Task: estimate the PBE result for scandium nickel silicide (ScNiSi2) in Cmcm.
Answer: heat of formation -0.7 eV/atom

Q: What does the learned potential PET-MAD, at its own relaxed structure and not DFT's give for BTa7TeW in Cmcm?
A: The mean atomic volume of the MLFF-optimized structure is 17.54 Å³/atom, the ML-potential energy of formation for structures optimised with the same potential is -0.223 eV/atom and the ML-potential decomposition energy (negative if stable, all structures relaxed with the same potential) is 67 meV per atom.

Q: What does r2SCAN give for copper iron hafnium sulfide (Cu2FeHfS4) in Pc?
A: The maximum local magnetic moment is 3.14 μ_B, the saturation magnetisation μ_0M_s is 0.00 T, the abs(P(EF)) is 0.0 % and the energy of the lowest non-ferromagnetic order relative to the ferromagnetic state is -173.5 meV per magnetic atom.

Task: estimate the r2SCAN+rVV10 result for delafossite AgLuO2.
Answer: volume per atom 15 Å³/atom

Task: estimate the r2SCAN result for H5K3O16S4 in P1.
Answer: magnetic moment 0.0 μB/atom

Task: estimate the HSE06 result for silver cadmium gallium telluride (AgCd2GaTe4) in I-4.
Answer: theoretical electronic band gap 1.2 eV

Q: What does r2SCAN give for Ca2C in Pnma?
A: The theoretical electronic band gap is 1.1 eV.

Task: estimate the r2SCAN result for Ba3Ru2As2F4 in I4/mmm.
Answer: magnetic moment 0.0 μB/atom

Q: What does r2SCAN+U give for manganese rhodium oxide (Mn3RhO6) in P1?
A: The mass density is 5.79 g/cc and the total density of states (TDOS) at EF is 0.093 per eV per atom.

Task: estimate the r2SCAN result for chromic anhydride (CrO3) in Ama2.
Answer: magnetic moment 0.0 μB/atom

Q: What does HSE06 give for BeCN2 in I-4m2?
A: The theoretical electronic band gap is 5.1 eV.

Task: estimate the r2SCAN result for the Zr-Fe-Ni compound ZrFeNi4 in F-43m.
Answer: maximum local magnetic moment 3.25 μ_B, saturation magnetisation μ_0M_s 0.65 T, abs(P(EF)) 32 % and energy of the lowest non-ferromagnetic order relative to the ferromagnetic state 134.7 meV per magnetic atom

Task: estimate the HSE06 result for double perovskite La2LiNbO6.
Answer: volume per atom 13 Å³/atom

Q: What does r2SCAN+U give for K3MnO4 in I-42m?
A: The mass density is 2.68 g/cc and the formation energy with respect to competing phases is 67 meV per atom.
Measurements on K3MnO4 (phase not stated) find a density of 2.78 g/cm³.

Q: What does r2SCAN give for Li2SO4·H2O in P2_1?
A: The volume per atom is 10 Å³/atom.
In experiments on it, the volume is 10.33 Å³/atom (diffraction).

Task: estimate the DFT (HSE06) result for chromium antimonate (CrSbO4) in I4_1md (start: HSE06).
Answer: energy gap Eg of the HSE06 starting point for one-shot GW 2.78 eV

Task: estimate the r2SCAN result for the Sc-Cu-Hg compound Sc2CuHg in Fm-3m.
Answer: heat of formation -0.4 eV/atom

Q: What does r2SCAN give for ReZn in R-3m?
A: The mass density is 14.37 g/cc, the formation energy with respect to competing phases is 49 meV per atom, the atomization energy per atom is 4.46 eV/atom and the total density of states (TDOS) at EF is 0.42 per eV per atom.

Q: What does r2SCAN give for barium copper iron sulfide (BaCu2Fe2S5) in Imma?
A: The volume per atom is 21 Å³/atom.

Task: estimate the PBE result for Rb2PtSe2 in Immm.
Answer: mass density 5.70 g/cc, formation energy with respect to competing phases -57 meV per atom and atomization energy per atom 3.36 eV/atom

Task: estimate the r2SCAN+U+rVV10 result for nickel indium chloride (NiInCl3) in Pm-3m.
Answer: volume per atom 22 Å³/atom

Task: estimate the HSE06+D3 result for NaAg5I6 in P3m1.
Answer: magnetic moment 0.0 μB/atom

Q: What does r2SCAN+rVV10 give for bismuth gold telluride (BiAuTe2) in P3m1?
A: The shear modulus is 11 GPa and the modulus of elasticity in tension is 32 GPa.

Task: estimate the HSE06 result for AlAs2B in I-42d.
Answer: volume per atom 18 Å³/atom

Task: estimate the r2SCAN result for cesium copper gold antimonide (Cs3Cu2AuSb2) in C2/m.
Answer: volume per atom 36 Å³/atom

Q: What does r2SCAN give for zirconium nickel telluride (Zr6NiTe2) in P-62m?
A: The heat of formation is -0.7 eV/atom.

Q: What does r2SCAN+rVV10 give for magnesium manganese telluride (Mg3MnTe4) in P-4m2?
A: The magnetic moment is 0.0 μB/atom.

Task: estimate the a learned potential, on a structure that the potential relaxed and DFT didn't result for Ag3F3O3W in P2_1/m.
Answer: V_MLIP (MLIP-relaxed geometry, not DFT-relaxed) 14.09 Å³/atom, MLIP formation energy (MLIP-relaxed structure, no DFT relaxation) -1.486 eV/atom and MLP-predicted formation energy with respect to competing phases for a structure relaxed by the MLP only, without DFT 82 meV per atom

Q: What does r2SCAN give for lithium nickel aluminum germanide (LiNiAlGe) in F-43m?
A: The mass density is 5.47 g/cc, the formation energy with respect to competing phases is 174 meV per atom, the atomization energy per atom is 3.74 eV/atom and the total density of states (TDOS) at EF is 0.21 per eV per atom.

Task: estimate the an optimally tuned hybrid (PBE-based) result for potassium calcium yttrium selenide (K3Ca2Y3Se8) in Pm.
Answer: tuned short-range Fock exchange fraction α 43.1 % and WF spread Ω for the orbital used to tune the hybrid 2.40 Å²

Q: What does HSE06+D3 give for Mg2SeTe in R32?
A: The volume per atom is 35 Å³/atom.

Task: estimate the r2SCAN result for ytterbium zinc fluoride (YbZnF4) in I4_1/a (remark: the magnetic order is undecided).
Answer: maximum local magnetic moment 0.20 μ_B, saturation magnetisation μ_0M_s 0.03 T and energy of the lowest non-ferromagnetic order relative to the ferromagnetic state 0.0 meV per magnetic atom